Calculated properties

Q: What does HSE06+D3(BJ) give for monoclinic AsSeCl (space group C2/m)?
A: The atomic volume is 23.6 Å³/atom.

Q: What does HSE06+D3(BJ) give for monoclinic N2S3O2 (space group C2/c)?
A: The atomic volume is 17.3 Å³/atom.

Q: What does r2SCAN+rVV10 give for SnPbGe2Te6 (space group P312) (-0.5% biaxial strain in the (0001) plane)?
A: The atomic volume is 33.1 Å³/atom.

When TiCaO3 (Pnma) is measured, the volume is 11.18 Å³/atom (298 K, diffraction).
Task: estimate the HSE06 hybrid DFT result for rhombohedral TiCaO3 (space group R-3).
Answer: atomic volume 12.1 Å³/atom